Computed values

Within r²SCAN+rVV10, Ni2CuTi5 [#44] is found to have a volume per atom of 14.1 Å3/atom. Within DFT-r2SCAN, CaO6Br2 [#15] is found to have a volume per atom of 15.1 Å3/atom. Within DFT-PBEsol, TiCo4Al5 [P4/mmm] is found to have a volume per atom of 12.1 Å3/atom. Within r²SCAN+rVV10, TaZn2 [#227] is found to have a volume per atom of 14.4 Å3/atom. In3GaAl6As6Sb4 [C2] (-1% uniaxial strain along [100]) was studied in DFT-HSE06, where its volume per atom equals 26.9 Å3/atom. Within PET-MAD-S 1.6 (machine-learned potential), Cd6S5Se [#160] (under an applied pressure of 0.5 GPa) is found to have a volume per atom of 25.7 Å3/atom. Within DFT-HSE06, ScInS2 [#194] is found to have a volume per atom of 22.6 Å3/atom. Cu3AsS3Se [#8] was studied in PET-OMat-S (machine-learned potential), where its volume per atom equals 19.4 Å3/atom. Within rigid-ion Morse (force field), magnesium orthotitanate [#74] is found to have a volume per atom of 11.0 Å3/atom. Mg2Pb3Se4Te [#44] was studied in DFT-HSE06, where its volume per atom equals 35.3 Å3/atom. CuBiOTe [#129] was studied in MACE-MPA-0 (machine-learned potential), where its volume per atom equals 20.0 Å3/atom. SiO2 [Cc] was studied in DFT-HSE06, where its volume per atom equals 15.7 Å3/atom. In experiments on it, the volume is 14.65 Å³/atom (diffraction). Within DFT-PBEsol, CsPbInBr5Cl [#1] (under an applied pressure of 1.5 GPa) (remark: doubtful) is found to have a volume per atom of 30.5 Å3/atom. Within MS-PBEl, SrMg2Hg2 [#139] is found to have a volume per atom of 26.8 Å3/atom. Within SG4, AuIn4P2 [C2/m] is found to have a volume per atom of 23.1 Å3/atom. Within DFT-PBEsol, NdBiSbO4I [I4/mmm] is found to have a volume per atom of 17.9 Å3/atom.